{"compound": "CaTlSbCl6", "space_group": "P312", "system": "(11-20) surface, 7.0 Å film", "method": "mBEEF", "conduction band minimum below the vacuum level [eV]": 3.71}
{"compound": "tetragonal In2Ga2BAs5", "space_group": "I-4m2", "system": "(100) facet, d_slab = 7.9 Å", "method": "LDA", "conduction band minimum below the vacuum level [eV]": 4.65}
{"compound": "orthorhombic PbTi2O5", "space_group": "Pmmn", "system": "(100) facet, d_slab = 7.4 Å", "method": "HSE06", "conduction band minimum below the vacuum level [eV]": 2.29}
{"compound": "tetragonal PbSn2SSe2", "space_group": "I4/mmm", "system": "(110) facet, d_slab = 8.9 Å", "method": "LDA", "conduction band minimum below the vacuum level [eV]": 3.98}
{"compound": "monoclinic ordered MoSSe0.5Te0.5", "space_group": "Pm", "system": "2D sheet, layer count 1", "method": "LDA", "remark": "doubtful", "conduction band minimum below the vacuum level [eV]": 4.04}
{"compound": "rhombohedral ordered Hf0.75Zr0.25S2", "space_group": "R-3m", "system": "2D sheet, layer count 1", "method": "HSE06+D3", "conduction band minimum below the vacuum level [eV]": 4.98}
{"compound": "MoTe2", "space_group": "P63mc", "system": "sheet, 1 layer", "experiment": "MoTe2 (P63/mmc): electron affinity 4.14 eV (film, 5.6 nm, UPS valence edge combined with the Tauc gap)", "method": "rVV10", "conduction band minimum below the vacuum level [eV]": 3.98}
{"compound": "tetragonal YbOBr (ytterbium oxybromide)", "space_group": "P4/nmm", "system": "2D sheet, 3-layer stack", "method": "HSE06+D3(BJ)", "remark": "4f levels left out", "conduction band minimum below the vacuum level [eV]": 2.35}
{"compound": "hexagonal NaBC", "space_group": "P6_3/mmc", "system": "(11-20) facet, d_slab = 4.2 Å", "method": "HISS", "conduction band minimum below the vacuum level [eV]": 1.98}
{"compound": "MgZn4S4Te", "space_group": "R3m", "system": "(11-20) surface, 7.9 Å film", "method": "LDA", "conduction band minimum below the vacuum level [eV]": 3.87}
{"compound": "HfZr2S6", "system": "2D sheet", "method": "HSE06", "conduction band minimum below the vacuum level [eV]": 5.01}
{"compound": "rhombohedral ordered In0.25Al0.75As0.5Sb0.5", "space_group": "R3m", "system": "(11-20) facet, d_slab = 10.6 Å", "method": "optB86b-vdW", "conduction band minimum below the vacuum level [eV]": 4.37}